Calculated properties

At the mBEEF level, trigonal HfZrPtS₆ (hafnium zirconium platinum sulfide) in P3m1, no. 156 shows a hole mass (harmonic mean over directions) of 1.356 m_e. According to PET-OMat-S (machine-learned potential), tetragonal MoCo₂B₂ (molybdenum cobalt boride) in I4/mmm, no. 139 has an elastic constant C44 of 165.7 GPa, a Poisson's ratio (Hill average) of 0.268, a longitudinal speed of sound in a polycrystal of 7.613 km/s, a transverse speed of sound in a polycrystal of 4.286 km/s and an elastic Debye temperature of 674.4 K. According to PBEsol+U, rhombohedral NiO (nickel oxide) in R3̄m, no. 166 has a net magnetic moment of 0.00 μB per atom. According to LDA, ZrNi4In in F-43m has a formation energy of -0.45 eV per atom. At the N12 level, orthorhombic intermetallic Ta₅Mo in Cmmm, no. 65 shows a volume of 17.2 Å³ per atom. According to RPA@r2SCAN, rhombohedral F₃Li₃MoS₃ in R3, no. 146 has a formation energy of -1.81 eV per atom. At the TASK level, antifluorite Li₂O (uniaxial strain ∥ [001]: -0.5%) shows a theoretical smallest direct gap of 8.368 eV. At the HSEsol level, tetragonal NbNi₂Si₂ (niobium nickel silicide) in I4/mmm, no. 139 shows a density of states within about 0.2 eV of the Fermi level of 0.285 states/eV per atom. At the PBEsol level, hexagonal Nb₄S₃Se in P6̄m2, no. 187 shows a transverse speed of sound in a polycrystal of 3.721 km/s and an elastic Debye temperature of 491.9 K. According to PBEsol, tetragonal WO3 in P4/ncc (-3% uniaxial strain along [110]) has a lowest optical phonon at the zone centre (negative if imaginary) of -112.3 cm⁻¹. According to r2SCAN, orthorhombic Au₃Se₂TaTe₂ in Cmm2, no. 35 has a volume of 29.5 Å³ per atom. According to RPA@r2SCAN, CdCN2 in R-3m has a formation energy of 1.99 eV per atom. According to r2SCAN, tetragonal intermetallic Ti₂Rh in I4/mmm, no. 139 (biaxially strained by -1.2% in the (001) plane) has a volume of 15.0 Å³ per atom. According to SCAN, orthorhombic intermetallic MoIr₂ in Cmcm, no. 63 (remark: doubtful: it includes the strain energy of another functional's geometry) has a formation energy of -0.37 eV per atom. At the PBEsol level, tetragonal intermetallic Ti₃W₂V in P4/mmm, no. 123 (remark: not the ground state; doubtful) shows a volume of 15.2 Å³ per atom. At the r2SCAN level, tetragonal AgAs₂Ga₃Te₂ in P4̄m2, no. 115 shows an elastic constant C33 of 88.17 GPa, an elastic constant C44 of 29.20 GPa, a Poisson's ratio (Hill average) of 0.300, a longitudinal speed of sound in a polycrystal of 4.063 km/s, a transverse speed of sound in a polycrystal of 2.173 km/s and an elastic Debye temperature of 242.3 K. At the HSE03 level, tetragonal intermetallic Cu₂IrAg in P4/mmm, no. 123 shows a theoretical band gap of 0.00 eV. According to HSE06, BaMgGaSn2 in I-4m2 (remark: doubtful: it includes the strain energy of another functional's geometry) has a formation energy of -0.43 eV per atom. At the PBEsol level, zinc-blende AlAs in F-43m shows a volume of 22.9 Å³ per atom. When it is measured, the volume is 22.67 Å³/atom (diffraction). According to HSE12s+SOC, Zr2Cu2Ag2InAl in P-4m2 (on the lattice of Zr2Pd2Ag2InAl) (remark: doubtful: the k-mesh, or the interpolation on it, may be too coarse) has a density of states within about 0.2 eV of the Fermi level of 0.337 states/eV per atom. According to PBEsol, Ta2NbWSe6 in R3 has a formation energy of -0.51 eV per atom. At the WC+SOC level, L12 AgPt₃ (uniaxial strain ∥ [110]: +2%) shows a density of states within about 0.2 eV of the Fermi level of 0.995 states/eV per atom and a mean Fermi velocity of 3.564 10⁵ m/s. At the r2SCAN level, rhombohedral CaCoHP in R3̄m, no. 166 (remark: without LO-TO splitting) shows a highest zone-center phonon frequency of 1654 cm⁻¹. At the r2SCAN+rVV10 level, ZrNbSe4 in P2/m (remark: without LO-TO splitting) shows a highest zone-center phonon frequency of 282 cm⁻¹.